DFT results

## In4AlGaP2As4 (space group Cm), +1.5% biaxial strain in the (001) plane, other dimensions held
PBE0 results
remark: doubtful: the k-mesh, or the interpolation on it, may be too coarse
theoretical minimum direct band gap: 1.294 eV

## γ-lithium metaborate
PBEsol results
theoretical minimum direct band gap: 7.340 eV
experiment: LiBO2 (P21/c): optical gap 7.56 eV (vacuum-UV transmission cutoff)

## CsH2SI (space group Pmma), in the RbH2SI lattice
DSH results
theoretical minimum direct band gap: 6.804 eV

## Li2AgBiBr6 (space group R3)
mTASK results
theoretical minimum direct band gap: 3.929 eV

## Hf2N2S (space group P-3m1)
LDA results
theoretical minimum direct band gap: 1.862 eV

## BaAu2O2 (space group I41/amd)
PBEsol+U results
theoretical minimum direct band gap: 1.455 eV

## TlNaCu2Se2 (space group P-3m1), in the KNaCu2Se2 lattice
HSE06 results
theoretical minimum direct band gap: 1.173 eV

## Ba2Ag2AsSb (space group P-6m2)
HSE06 results
theoretical minimum direct band gap: 0.371 eV
directional harmonic mean hole mass ⟨1/m_h*⟩⁻¹: 0.092 m_e
shear modulus (VRH average): 29.38 GPa
E_VRH: 72.16 GPa
C11: 102.5 GPa
C12: 32.20 GPa